{"compound": "MgZn4Se3Te2", "space_group": "R3m", "method": "PET-OMat-S (machine-learned potential)", "remark": "without LO-TO splitting", "highest Γ-point phonon frequency [cm-1]": 306}
{"compound": "wurtzite mercury(II) sulfide", "space_group": "P6₃mc", "method": "GGA-PBEsol", "remark": "without LO-TO splitting", "highest Γ-point phonon frequency [cm-1]": 284, "lab value": "HgS (P3121): highest zone-centre phonon 342 cm⁻¹ (Raman and infrared spectroscopy)"}
{"compound": "HfPSbZr", "space_group": "R3m", "method": "PET-OMat-S (machine-learned potential)", "remark": "without LO-TO splitting", "highest Γ-point phonon frequency [cm-1]": 364}
{"compound": "C₃Si₅", "space_group": "R3m", "method": "PET-OMAD-S (machine-learned potential)", "remark": "without LO-TO splitting", "highest Γ-point phonon frequency [cm-1]": 864}
{"compound": "BrFrI₂K₂", "space_group": "Cm", "method": "r²SCAN", "remark": "without LO-TO splitting", "highest Γ-point phonon frequency [cm-1]": 133}
{"compound": "bismuth indate", "space_group": "Pna2₁", "method": "GGA-PBEsol", "remark": "without LO-TO splitting", "highest Γ-point phonon frequency [cm-1]": 569}
{"compound": "CdMg₂S₄Sn", "space_group": "R3m", "method": "GGA-PBEsol", "remark": "without LO-TO splitting", "highest Γ-point phonon frequency [cm-1]": 342}
{"compound": "Al₂KNaSi₂", "space_group": "P4mm", "method": "PET-OMat-S (machine-learned potential)", "remark": "without LO-TO splitting", "highest Γ-point phonon frequency [cm-1]": 362}